{"formula": "Sc₄InN₅", "sg": "R3̄m, rhombohedral", "xc": "SevenNet-0 (machine-learned potential)", "Voigt–Reuss–Hill shear modulus [GPa]": 90.07, "Young's modulus (Voigt–Reuss–Hill average) [GPa]": 230.7, "elastic stiffness constant C11 [GPa]": 312.9, "elastic stiffness constant C12 [GPa]": 120.8, "elastic stiffness constant C13 [GPa]": 102.9, "elastic stiffness constant C33 [GPa]": 300.7}
{"formula": "BiTeF", "sg": "P6₃mc, hexagonal", "xc": "DFT-LDA", "remark": "without LO-TO splitting", "highest optical phonon frequency at Γ [cm⁻¹]": 212}
{"formula": "tetragonal BaTiO₃", "case": "+1% strain applied along the [001] axis", "xc": "rigid-ion Morse (force field)", "remark": "doubtful", "mean atomic volume [Å3/atom]": 13, "lab value": "unstrained BaTiO3 (P4mm): volume 12.81 Å³/atom (298 K, diffraction)"}
{"formula": "ScTe₂Sb₃Se", "sg": "R3m, rhombohedral", "case": "-2% biaxial strain parallel to (101̄0)", "xc": "PET-OMat-S (machine-learned potential)", "elastic strain energy [meV atom⁻¹]": 2.851, "mean in-plane stress (negative in compression) [GPa]": -0.734}
{"formula": "Sn₂PbSi", "sg": "Pmm2, orthorhombic", "case": "(001) plane strained biaxially by +1.5%, remaining dimensions unchanged", "xc": "DFT (PBE)", "nearest-neighbor distance averaged over all atoms [Å]": 2.777, "shortest Si–neighbor distance in the first coordination shell [Å]": 2.719, "longest Si bond length in the first coordination shell [Å]": 2.783}
{"formula": "Zn₆WO₈", "sg": "Fm3̄m, cubic", "xc": "DFT-LDA", "cell length a [Å]": 8.553, "volumetric mass density [g/cm^3]": 7.473, "nearest-neighbor distance averaged over all atoms [Å]": 2.065, "shortest Zn–neighbor distance in the first coordination shell [Å]": 2.138, "longest Zn bond length in the first coordination shell [Å]": 2.144}
{"formula": "BaNi₂GeAs", "sg": "C2/m, monoclinic", "case": "C2/m configuration, 56% heteroatomic pairs", "xc": "WC", "remark": "doubtful: it includes the strain energy of another functional's geometry", "energy relative to the C2/m ordering with 44% unlike pairs [meV atom⁻¹]": -7.384}
{"formula": "MgCdZn₂O₄", "sg": "Amm2, orthorhombic", "case": "-2.4% biaxial strain parallel to (001)", "xc": "PBEsol+D3", "average electron effective mass [m0]": 0.18}
{"formula": "YAgO2", "sg": "P63/mmc", "case": "+3.6% biaxial strain in the (0001) plane, other dimensions held", "xc": "DFT (PBE)", "remark": "without LO-TO splitting", "highest optical phonon frequency at Γ [cm⁻¹]": 580}
{"formula": "CdHgZnS3", "sg": "Imm2", "case": "+2.25% shear strain between [001] and [100]", "xc": "DFT-LDA", "average electron effective mass [m0]": 0.08}
{"formula": "TaNbO₅", "sg": "I4mm, tetragonal", "case": "8 GPa", "xc": "DFT (PBE)", "remark": "doubtful", "hole conductivity effective mass (directional harmonic mean) [m0]": 1.493}
{"formula": "Bi2CdS4", "sg": "I-42d", "xc": "DFT (PBE)", "formation energy from the elements [eV per atom]": -0.4}
{"formula": "Pd₄Co₂Si₃", "sg": "Amm2, orthorhombic", "xc": "DFT (PBE)", "net magnetization [μ_B/atom]": 0.1}
{"formula": "SnSi₃", "sg": "P3m1, trigonal", "case": "under uniaxial strain of +3.6% in the [11̄00] direction, other dimensions fixed", "xc": "HSE06 hybrid DFT", "theoretical lowest direct band-gap energy E_dir [eV]": 0.287}
{"formula": "PtAu", "sg": "P4/mmm, tetragonal", "xc": "PET-OMAD-S (machine-learned potential)", "wavenumber of the lowest-lying optical phonon at the Brillouin zone centre (negative if imaginary) [cm⁻¹]": 107.3}
{"formula": "HfZrMo₄N₆", "sg": "P312, trigonal", "xc": "DFT (PBEsol)", "mean atomic volume [Å3/atom]": 10}
{"formula": "InGa₅As₆", "sg": "P3m1, trigonal", "xc": "r2SCAN meta-GGA", "Voigt–Reuss–Hill shear modulus [GPa]": 42.53, "Young's modulus (Voigt–Reuss–Hill average) [GPa]": 105.8, "elastic stiffness constant C11 [GPa]": 129.7, "elastic stiffness constant C12 [GPa]": 43.52, "elastic stiffness constant C13 [GPa]": 28.59}
{"formula": "NbSnSe2Te2", "sg": "P2/m", "case": "on the lattice of NbPtSe2Te2", "xc": "rev-vdW-DF2", "N(E) within ~0.2 eV of EF [states/eV per atom]": 0.448}
{"formula": "h-TiAl₂", "case": "under uniaxial strain of +2.4% in the [100] direction, other dimensions fixed", "xc": "MEAM (force field)", "remark": "without LO-TO splitting", "highest optical phonon frequency at Γ [cm⁻¹]": 358}
{"formula": "BaSrMgTeO₆", "sg": "F4̄3m, cubic", "xc": "DFT (PBE)", "average electron effective mass [m0]": 0.34}
{"formula": "cubic ZnSe", "case": "-2.25% biaxial strain parallel to (110)", "xc": "DFT (PBEsol)", "remark": "without LO-TO splitting", "highest optical phonon frequency at Γ [cm⁻¹]": 221, "lab value": "unstrained ZnSe (zinc blende, F-43m): highest zone-centre phonon 205 cm⁻¹ (powder, 300 K, Raman scattering)"}
{"formula": "Mg₂CdZnSe₄", "sg": "P4mm, tetragonal", "xc": "PBE+D2", "remark": "doubtful: the gap is so narrow that the bands may be crossed or inverted", "theoretical lowest direct band-gap energy E_dir [eV]": 0.553}
{"formula": "Ga₃PAsSb", "sg": "P3m1, trigonal", "xc": "DFT-LDA", "incompressibility [GPa]": 69}
{"formula": "ZrCu", "sg": "Pm-3m", "case": "+0.75% biaxial strain in the (001) plane", "xc": "DFT-LDA", "mean atomic volume [Å3/atom]": 16}
{"formula": "LaB₃C₃", "sg": "R3m, rhombohedral", "xc": "PET-OMat-S (machine-learned potential)", "remark": "doubtful: it relaxed to a cell whose proportions differ from the given one's by over 8%", "wavenumber of the lowest-lying optical phonon at the Brillouin zone centre (negative if imaginary) [cm⁻¹]": -93.40}
{"formula": "In₆O", "sg": "R3̄m, rhombohedral", "xc": "DFT-LDA", "N(E) within ~0.4 eV of EF [states/eV per atom]": 0.409}
{"formula": "hexagonal Li₃P", "sg": "P6₃/mmc, hexagonal", "case": "+0.5% biaxial strain parallel to (112̄0)", "xc": "MACE-MPA-0+D3(BJ) (machine-learned potential)", "remark": "without LO-TO splitting", "highest optical phonon frequency at Γ [cm⁻¹]": 496}
{"formula": "ZrBr2", "case": "sheet", "xc": "r2SCAN meta-GGA", "cell length a [Å]": 3.491, "b lattice parameter [Å]": 6.484, "nearest-neighbor distance averaged over all atoms [Å]": 2.763, "thickness t measured between outermost atomic centres [Å]": 4.097}
{"formula": "GeSi₄C₅", "sg": "R3m, rhombohedral", "xc": "GFN1-xTB (tight binding)", "theoretical band gap [eV]": 2.2}
{"formula": "CuAu-ordered Ga₂AsSb", "sg": "P4̄m2, tetragonal", "xc": "PET-OMAD-S+D3(BJ) (machine-learned potential)", "incompressibility [GPa]": 62}
{"formula": "GaZn", "sg": "P-6m2", "case": "on the lattice of CdZn", "xc": "DFT (PBE)", "remark": "doubtful", "mean Fermi velocity ⟨vF⟩ [10⁵ m/s]": 13.61}
{"formula": "alpha-Ga2O3", "sg": "R-3c", "case": "+2% biaxial strain in the (0001) plane", "xc": "GLLB-SC", "theoretical lowest direct band-gap energy E_dir [eV]": 4.487, "lab value": "unstrained Ga2O3 (α (corundum), R-3c): smallest direct gap 5.3 eV"}